DFT results

Task: estimate the PBEsol+DMFT at 600 K, paramagnetic result for Fe2Na3N4 (Pnma) (double counting: following, kelvin: 600).
Answer: paramagnet's gap by DMFT 0.0 eV, mass enhancement by DMFT 1.4, electronic heat capacity coefficient γ by DMFT, per formula unit 20.5 mJ/(mol K²), paramagnet's largest lasting local moment along one axis by DMFT 0.5 μB and largest instantaneous local moment along one axis by DMFT 1.82 μB

Q: What does r2SCAN+D4 give for C3S2Cl4 (Pc)?
A: The magnetic moment is 0.00 μB per atom.

Task: estimate the r2SCAN meta-GGA result for AuNaAs (P63/mmc).
Answer: magnetic moment 0.00 μB per atom

Task: estimate the PBEsol+U+V (U and V by linear response) result for vanadium(III) oxyfluoride (Cm) (element: V).
Answer: largest moment of an atom by PBEsol+U+V 1.51 μB

Task: estimate the r2SCAN+rVV10 result for Mn3Sb2S6 (C2).
Answer: density 3.99 g/cm³, energy above competing phases 48 meV/atom and cohesive energy 3.83 eV/atom

Task: estimate the DFT (PBE) result for Mg3Tb2La3 (Pn-3m).
Answer: shear modulus 11 GPa and Young's modulus 31 GPa

Q: What does HSE06 hybrid DFT give for HgTlF3 (Pm-3m)?
A: The theoretical least direct gap is 5.19 eV.

Q: What does r2SCAN+U+rVV10 give for MnRb2Cl5 (Cmc21)?
A: The volume is 29.8 Å³ per atom.

Task: estimate the r2SCAN+U result for MnBrCl2 (Immm).
Answer: volume 26.0 Å³ per atom

Task: estimate the r2SCAN+U result for CrRbF3 (P4/mbm).
Answer: formation energy -2.88 eV per atom

Task: estimate the r2SCAN meta-GGA result for BiZrSc (I4/mmm).
Answer: bulk modulus 88 GPa

Task: estimate the r2SCAN meta-GGA result for silver tetrafluoroaurate (Immm).
Answer: volume 14.0 Å³ per atom
As measured, AgAuF4 (I4/mcm) has a volume of 15.12 Å³/atom (diffraction).

Q: What does r2SCAN meta-GGA give for MoTaSr2O6 (P4/mbm)?
A: The density is 7.02 g/cm³, the energy above competing phases is 35 meV/atom, the cohesive energy is 6.37 eV/atom and the states at Fermi level is 0.11 per eV per atom.

Task: estimate the r2SCAN+rVV10 result for Ga27CsGe25Te26 (P3).
Answer: theoretical band gap 1.07 eV

Task: estimate the r2SCAN meta-GGA result for Na2TiPoO6 (R-3).
Answer: magnetic moment 0.00 μB per atom

Q: What does r2SCAN meta-GGA give for Al8Mn4Ca (I4/mmm)?
A: The formation energy is -0.29 eV per atom.

Q: What does r2SCAN meta-GGA give for Ti9Ge (Cmcm)?
A: The formation energy is -0.14 eV per atom.

Task: estimate the r2SCAN+U result for FeAgNaF6 (C2).
Answer: formation energy -2.26 eV per atom

Q: What does optB86b-vdW give for RbCaO3H3 (R3)?
A: The density is 2.86 g/cm³.

Task: estimate the r2SCAN+U result for CrRb2Cl2F4 (I4/mmm).
Answer: theoretical least direct gap 1.20 eV

Q: What does a fit to the RPA's screening (on r2SCAN's bands) give for SrBe2(PO4)2 (P21/c)?
A: The inverse range of the screening is 1.41 Å⁻¹.

Task: estimate the DFT (PBE) result for Sc2ZnSi2 (P4/mbm).
Answer: volume 17.4 Å³ per atom

Q: What does DFT (PBE) give for PtGa (P213)?
A: The shear modulus is 54.3 GPa and the Young's modulus is 147 GPa.

Task: estimate the r2SCAN+U result for FePb2SbO6 (Amm2).
Answer: largest atomic moment 3.86 μB, magnetisation 0.00 T and lead of parallel spins over the best other order -226 meV per magnetic atom

Task: estimate the DFT (PBE) result for Sm3Tl4 (R-3) (remark: 4f moments left out).
Answer: magnetic moment 0.00 μB per atom

Task: estimate the r2SCAN meta-GGA result for Re2W2Cu3O12 (C2/m).
Answer: largest atomic moment 0.84 μB, magnetisation 0.00 T, size of the spin polarisation at Fermi level 0.0 % and lead of parallel spins over the best other order -48 meV per magnetic atom

Q: What does HSE06 hybrid DFT give for K2Te5 (Cmce)?
A: The theoretical band gap is 0.18 eV.

Q: What does r2SCAN+U give for Fe6Ba4O13 (I-43m)?
A: The magnetic moment is 0.00 μB per atom.

Task: estimate the r2SCAN meta-GGA result for RuRa2H6 (Fm-3m).
Answer: magnetic moment 0.00 μB per atom

Task: estimate the r2SCAN+U result for Co3Na4O8 (P1).
Answer: density 4.05 g/cm³ and energy above competing phases 216 meV/atom

Q: What does r2SCAN+rVV10 give for PtHgCl6 (R-3)?
A: The shear modulus is 14 GPa and the Young's modulus is 36 GPa.

Q: What does r2SCAN meta-GGA give for InNa (Fd-3m)?
A: The density is 4.66 g/cm³, the energy above competing phases is -25 meV/atom, the cohesive energy is 1.99 eV/atom and the states at Fermi level is 0.14 per eV per atom.
In the lab, InNa (Fd-3m) shows a density of 4.7 g/cm³ (B32).